Computed values

According to vdW-DF3-opt1, WPtAu in I4mm has a N(E) within ~0.2 eV of E_F of 0.524 states/eV per atom and a Fermi velocity averaged over the Fermi surface of 5.730 10⁵ m/s.
At the DFT (r2SCAN) level, CdIn2HfO6 in R3 (on the lattice of CdIn2GeO6) shows a static ε_r of 11.8.
At the DFT-PBEsol level, Ni3Ga2Zn in P-3m1 shows an atomic volume of 11.7 Å³ per atom.
At the SCAN level, RhAl3 in Pm-3n shows a N(E) within ~0.2 eV of E_F of 0.152 states/eV per atom.
According to hybrid DFT (HSE06), KMgBiBr6 in P312 has a formation energy of -1.39 eV/atom.
At the DFT-PBEsol level, BaCu2InS4 in I222 (remark: without LO-TO splitting) shows an ω_max(Γ) of 330 cm^-1.
According to hybrid DFT (HSE06), La2Rh2Sb in Immm has a computed VBM–CBM gap of 0.00 eV.
According to SOGGA11, MgMnC2O6 in R-3 (-0.5% biaxial strain in the (10-10) plane) has a largest local magnetic moment (spin contribution) of 4.599 Bohr magnetons.
According to DFT (LDA), herzenbergite (SnS) (-2.25% uniaxial strain along [010]) (remark: doubtful: it relaxed to a cell whose proportions differ from the given one's by over 8%) has an atomic volume of 22.8 Å³ per atom. In experiments on unstrained SnS (Pnma), the volume is 24.31 Å³/atom (diffraction).
At the DFT-PBEsol level, SrNiBr6 in R-3m shows a N(E) within ~0.2 eV of E_F of 0.287 states/eV per atom, a polycrystalline shear modulus in the Voigt-Reuss-Hill approximation of 9.21 GPa, a Hill-averaged Young's modulus of 23.31 GPa, an elastic stiffness c11 of 18.05 GPa, an elastic stiffness c12 of 7.86 GPa and an elastic stiffness c13 of 19.70 GPa.
At the MACE-MPA-0+D3(BJ) (machine-learned potential) level, Sc2MoN4 in Fddd shows a Debye temperature from elastic constants of 438.7 K.
At the DFT-PBEsol level, Y2MoO6 in I-42m shows an effective mass of electrons of 2.74 mₑ.